First-principles data

- ordered Ga0.5Al0.5N (space group R3m), (0001) biaxial strain, ε∥ = +1.6%, ε⊥ = 0: PBE hole eff. mass (directional harmonic avg.) 0.473 m_0
- BaAu2 (space group P6/mmm), -0.5% (10-10) biaxial strain: PBEsol electron-phonon coupling constant λ 0.309, electron mean free path λ (300 K) 12.49 nm
- MgO: PBEsol volume 9 A^3/atom [measured: volume 9.34 Å³/atom (diffraction)]
- BaLi (space group Pm-3m): PBEsol density ρ 2.926 g/cc, ⟨dNN⟩ 3.760 angstrom, lattice constant a 4.342 angstrom, average distance from the Li site to its 8 nearest neighbors 3.760 angstrom